{"compound": "CsSnF3", "space_group": "R3c", "method": "DFT-r2SCAN", "V/N [Å³/atom]": 23, "experiment": "CsSnF3 (P21/c): volume 22.72 Å³/atom (296 K, diffraction)"}
{"compound": "Ca3Rh4Sn4", "space_group": "I-43m", "method": "DFT-r2SCAN", "V/N [Å³/atom]": 23}
{"compound": "LiNi2Be", "space_group": "Fm-3m", "method": "DFT-PBEsol", "V/N [Å³/atom]": 9}
{"compound": "PbBrCl", "space_group": "P4/nmm", "method": "DFT-r2SCAN", "V/N [Å³/atom]": 28}
{"compound": "CaSbS2Br", "space_group": "Pnma", "method": "r2SCAN+rVV10", "V/N [Å³/atom]": 25}
{"compound": "Ra3SiO", "space_group": "Pnma", "method": "r2SCAN+rVV10", "V/N [Å³/atom]": 33}
{"compound": "Li10Sc3TeBr17", "space_group": "I-4c2", "method": "DFT-r2SCAN", "V/N [Å³/atom]": 25}
{"compound": "RuCuBe2", "space_group": "P4/mmm", "method": "DFT-r2SCAN", "V/N [Å³/atom]": 10}
{"compound": "LiAsTe2", "space_group": "R-3m", "method": "HSE06+D3", "V/N [Å³/atom]": 23}
{"compound": "SnBrF3", "space_group": "P4/mmm", "method": "rev-vdW-DF2", "V/N [Å³/atom]": 22}
{"compound": "Sb2SeS2", "space_group": "R3m", "method": "r2SCAN+rVV10", "V/N [Å³/atom]": 25}
{"compound": "NaPt3O4", "space_group": "Pm-3n", "method": "DFT-r2SCAN", "V/N [Å³/atom]": 12, "experiment": "volume 11.51 Å³/atom (diffraction)"}
{"compound": "TlAg3Se2", "space_group": "C2/m", "method": "r2SCAN+rVV10", "V/N [Å³/atom]": 23}
{"compound": "YRu2Si2", "space_group": "I4/mmm", "method": "DFT-r2SCAN", "V/N [Å³/atom]": 17}
{"compound": "BaMg3Ge2", "space_group": "P4/nmm", "method": "DFT-r2SCAN", "V/N [Å³/atom]": 25}
{"compound": "RhReAs2Te2", "space_group": "P2_1", "method": "r2SCAN+rVV10", "V/N [Å³/atom]": 20}